Calculations on HfTiW2O8 [P1] with GGA-PBE yield a volume of 10.8 Å³ per atom.
Calculations on PbP6 [P-1] with SevenNet-0 (machine-learned potential) yield a volume of 22.4 Å³ per atom.
With PET-OMat-S (machine-learned potential), we obtain for V2NbWO8 [Imm2] (remark: doubtful: it relaxed to a cell whose proportions differ from the given one's by over 8%) a volume of 11.6 Å³ per atom.
Experimentally, SiC (27-layer polytype, R3m) has a volume of 10.34 Å³/atom (diffraction). With r2SCAN meta-GGA, we obtain for SiC [R-3m] a volume of 11.0 Å³ per atom.
With GGA-PBEsol, we obtain for GaAl2P2N [Imm2] a volume of 16.7 Å³ per atom.
With r2SCAN meta-GGA, we obtain for CoNi2Si6 [Immm] a volume of 12.7 Å³ per atom.
With r²SCAN+D3(BJ), we obtain for ZrSSe [P3m1] a volume of 24.1 Å³ per atom.
As measured, ScN (Fm-3m) has a volume of 11.39 Å³/atom (diffraction). With DFT-LDA, we obtain for rock-salt ScN [Fm-3m] a volume of 10.8 Å³ per atom.
Experimentally, LiZnP (F-43m) has a volume of 16.08 Å³/atom (diffraction). Calculations on Nowotny–Juza LiZnP with r2SCAN meta-GGA yield a volume of 15.5 Å³ per atom.
Calculations on TiSiC2 [P63mc] with GGA-PBE yield a volume of 11.8 Å³ per atom.
With PET-OMat-S (machine-learned potential), we obtain for KAg [P4/mmm] a volume of 35.5 Å³ per atom.
Calculations on Ga3Al2As2Sb3 [R3m] with GGA-PBE yield a volume of 27.3 Å³ per atom.